Formula  Space group  Case  Theory  Volume [Å³/atom]  measured
Ag4CdGe2S7  Cc, no. 9  spin-restricted  r2SCAN+rVV10  22  Ag4CdGe2S7 (Cc): volume = 22.37 Å³/atom (diffraction)
La12Y11BiO24(O2)12  Cm  -  r2SCAN meta-GGA  14  -
Li3Zn2SbO6  C2/m  -  HSE06 hybrid DFT  10  -
CsErW2O8  C2/c, no. 15  -  r2SCAN meta-GGA  14  -
potassium hexacyanoplatinate  P-31m, no. 162  -  r2SCAN+rVV10  21  volume = 21.02 Å³/atom (296 K, diffraction)
GeSiS3  P21/c, no. 14  -  r2SCAN meta-GGA  25  -
La3SnC  Pm-3m  -  r2SCAN+rVV10  28  -
L21 ScPt2In  -  -  r2SCAN meta-GGA  18  -
BaTe2O6  Cmcm, no. 63  -  r2SCAN+rVV10  14  -
Sr5V3O13  P63/m, no. 176  -  r2SCAN meta-GGA  16  -
Ag3F8  P21/c, no. 14  -  r2SCAN meta-GGA  14  volume = 13.71 Å³/atom (diffraction)
CoAl6  Cmcm  -  r2SCAN meta-GGA  15  -
IrZn4  I4/m, no. 87  -  r2SCAN meta-GGA  14  -
calcium nitride bromide  R-3m, no. 166  -  r2SCAN meta-GGA  20  -
Cu3Mn(IO3)6  P-1, no. 2  -  r2SCAN meta-GGA  15  -
pyrite-type MgSe2  -  -  r2SCAN meta-GGA  23  -
La4RhSi5O18  P1  -  r2SCAN meta-GGA  14  -
Ag2CdSiTe4  I-42m, no. 121  -  HSE06 hybrid DFT  32  -
Na2GeS3  P21/c, no. 14  -  r2SCAN meta-GGA  23  -
LuGa32Al15O72  P3  -  r2SCAN meta-GGA  9  -
CaIn  Pm-3m, no. 221  -  r2SCAN+rVV10  28  -
LaTiO2N  I212121  -  r2SCAN meta-GGA  12  -
BaMg12  I4/mmm, no. 139  -  r2SCAN+rVV10  25  -
orthorhombic potassium metaaluminate  -  -  HSE06 hybrid DFT  14  volume = 14.35 Å³/atom (diffraction)
ZrNb5C6  C2/m, no. 12  -  r2SCAN meta-GGA  12  -
DyPdGa  Pnma, no. 62  -  r2SCAN meta-GGA  19  -
La4Ru  I41/amd, no. 141  -  DFT (PBEsol)  32  -
Th2Cu7Ga3  P2/m, no. 10  -  r2SCAN meta-GGA  16  -
Sc3AlN2  P63/mmc, no. 194  -  r2SCAN meta-GGA  15  -
NbV2C  P63/mmc, no. 194  -  r2SCAN meta-GGA  13  -
Sr4V4O11  C2, no. 5  -  r2SCAN meta-GGA  13  -
Fe3Co4Ge2  P-3m1, no. 164  -  r2SCAN meta-GGA  12  -